Sr2NH (R-3m, no. 166); PET-MAD-S 1.6+D3(BJ) (machine-learned potential); volume 19 Å³ per atom
ordered In0.6Ga0.4P0.4As0.6 (Cm, no. 8); GGA-PBEsol; volume 25 Å³ per atom
Ca3Mg2Zn2, (100) surface slab, slab thickness of about 11 Å, indexed in the ordered cell, Mg atoms nearest the surface replaced with In; HISS; density of states within about 0.2 eV of the Fermi level 0.654 states/eV per atom
2H-TaS2; r²SCAN+D3(BJ); lattice constant a 3.320 Å; lattice constant c 12.10 Å [lab value: a = 3.315, c = 12.06 Å (powder XRD)]